DFT results

Mo2W2NbTa (Amm2, orthorhombic) was studied in PBE (remark: doubtful: it includes the strain energy of another functional's geometry), where its formation energy equals -0.06 eV per atom. A neutral tungsten vacancy (VW) (8-fold site) in W3Nb (Cmmm, orthorhombic) (supercell size: 36 atoms, chemical potential limit: W-rich) was studied in PBEsol, where its formation energy equals 4.10 eV. Measurements on Fe (γ, Fm-3m) find a work function of 4.31 eV (thermionic). Within PBEsol, the (001) fcc elemental iron surface (3.5 Å slab) (remark: not the ground state) is found to have a work function of 4.53 eV. A titanium-on-hafnium substitution (TiHf) in AuHf2 (I4/mmm, tetragonal) (1-in-18 doping, with -0.75% equibiaxial strain parallel to (001)) was studied in PBEsol, where its lattice constant a equals 3.185 Å, its lattice constant c equals 11.60 Å, its mean distance from the doped site to its 12 nearest neighbours equals 3.021 Å and its change in volume per atom equals -0.611 %. Measurements on Mo2C (phase not stated) find a work function of 4.74 eV. the (001) orthorhombic molybdenum hemicarbide surface (7.8 Å slab) was studied in PBEsol, where its work function equals 3.74 eV. Within SevenNet-l3i5 (machine-learned potential), a neutral aluminum-on-antimony antisite defect (AlSb) in Al3As2Sb (I-4m2, tetragonal) (relative to the pure elements, supercell of 54 atoms) is found to have a formation energy of 1.60 eV. A zinc-on-copper substitution (ZnCu) in CuInO2 (copper indium oxide) (C2/m, monoclinic) (1-in-9 doping, with +0.75% equibiaxial strain parallel to (11-20)) was studied in PBEsol, where its substitution energy equals -0.39 eV. Within PBE, the (010) Nb2AsP surface (Imm2, orthorhombic) (8.5 Å slab) is found to have a work function of 4.55 eV. Within r2SCAN+rVV10, a neutral Mo-on-V antisite in VMoN2 (P-3m1) (36-atom cell) is found to have a density of states within about 0.4 eV of the Fermi level of 0.440 states/eV per atom. Within HSE06@PBE, ilmenite-type magnesium metastannate (R-3, rhombohedral) is found to have a theoretical smallest direct gap of 4.805 eV. Within TPSS, MgTi2O4 (Cmcm) is found to have a density of states within about 0.4 eV of the Fermi level of 0.415 states/eV per atom. Within PBE, Ti3TaSi4 (Pmmm, orthorhombic) is found to have a lattice constant a of 3.595 Å, a lattice constant b of 4.405 Å and a lattice constant c of 7.569 Å. A (010)-oriented surface of AuSe (gold monoselenide) (C2/m, monoclinic) (7.5 Å slab) was studied in PBEsol, where its density of states within about 0.2 eV of the Fermi level equals 0.257 states/eV per atom. Within PBEsol, the (010) NiCoGeSi surface (Pmc21, orthorhombic) (11.8 Å slab) is found to have a density of states within about 0.2 eV of the Fermi level of 0.383 states/eV per atom. the (11-20) FeCo surface (P-6m2, hexagonal) (4.9 Å slab) was studied in PBE (remark: doubtful), where its mean distance to the nearest neighbour equals 2.329 Å, its distance between the film's outermost nuclei equals 3.537 Å and its shortest distance between two atoms equals 2.316 Å. Within PBE, the (110) B2 RuAl surface (Pm-3m, cubic) (6.4 Å slab) is found to have a work function of 4.71 eV. In experiments on Sr3PbO (Pm-3m), a = 5.151 Å (cubic antiperovskite). Within PBEsol, antiperovskite Sr3PbO (Pm-3m) is found to have a lattice constant a of 5.124 Å, a density of 6.000 g/cm³, a mean distance to the nearest neighbour of 2.774 Å and a mean distance from Sr to its 2 nearest neighbours of 2.562 Å. Within PBE, a (001) thin film of Sn4Au (thickness ≈ 10 Å, Bi substituted for the outermost Sn) is found to have a density of states within about 0.2 eV of the Fermi level of 0.379 states/eV per atom. Hg2Zn2S3Se (Pmm2, orthorhombic) was studied in PET-MAD-S 1.6 (machine-learned potential), where its elastic Debye temperature equals 214.6 K. In experiments on HgTe (F-43m), the ionisation energy is 5.5 eV (photoelectric threshold). A (110)-oriented surface of HgTe (mercury(II) telluride) (F-43m, cubic) (6.9 Å slab) was studied in HSE06, where its ionization energy equals 5.29 eV. Ga2S2Se (Cc, monoclinic) was studied in PBEsol, where its lattice constant a equals 11.30 Å, its lattice constant b equals 6.557 Å, its lattice constant c equals 7.046 Å, its density equals 4.178 g/cm³, its mean distance to the nearest neighbour equals 2.337 Å and its β of the conventional cell equals 120.7 °. Within PBEsol+SOC, the (11-20) AlSrGe surface (P-6m2, hexagonal) (10.7 Å slab) is found to have a work function of 3.66 eV. Within PBEsol, the (100) Mn2YGeC surface (Cmcm, orthorhombic) (7.4 Å slab) is found to have a density of states within about 0.2 eV of the Fermi level of 0.749 states/eV per atom and a spin polarisation near the Fermi level of 6.14 %. TeSe (C2, monoclinic) was studied in MACE-MPA-0+D3(BJ) (machine-learned potential) (remark: doubtful: it relaxed to a cell whose proportions differ from the given one's by over 8%), where its shear modulus (Hill average) equals 9.93 GPa, its Young's modulus (Hill average) equals 26.49 GPa, its energy of mixing from Te and Se in the P3121 structure equals 0.723 meV/atom, its Poisson's ratio (Hill average) equals 0.334, its longitudinal speed of sound in a polycrystal equals 2.526 km/s and its transverse speed of sound in a polycrystal equals 1.262 km/s. Mo2BiAgO8 (I-4, tetragonal) was studied in PBE, where its volume equals 13.9 Å³ per atom. SnAl3 (I4/mmm, tetragonal) was studied in PBEsol, where its density of states within about 0.4 eV of the Fermi level equals 0.474 states/eV per atom. A 2D sheet of Sn2PbO3 (P21/m, monoclinic) (1L) was studied in LDA, where its cleavage energy equals 0.48 J/m². Zn2MgCdSe2Te2 (Cmm2, orthorhombic) was studied in PBE, where its bulk modulus equals 44 GPa. The (001) surface of HfZr4N5 (I4/m) (9.1 Å film) was studied in vdW-DF-C09 (remark: doubtful: it includes the strain energy of another functional's geometry), where its surface energy equals 2.03 J/m². Within r2SCAN, the (100) surface of TiW (Cmmm) (6.3 Å film) is found to have a work function of 3.82 eV. Within PBE+D3(BJ), a 2D sheet of Bi3SbTe6 (Cm, monoclinic) (layer count 2) is found to have a cleavage energy of 0.46 J/m². Experimentally, Ga0.8In0.2As (alloy, F-43m) has a band gap of 1.13 eV (film, 300 K, direct, epitaxial single crystal on (100) GaAs, n = 1e17 to 1e18 cm-3, electroreflectance). Within HSE06, the (100) surface of InGa4As5 (I-4) (4.6 Å film) is found to have a theoretical band gap of 1.00 eV.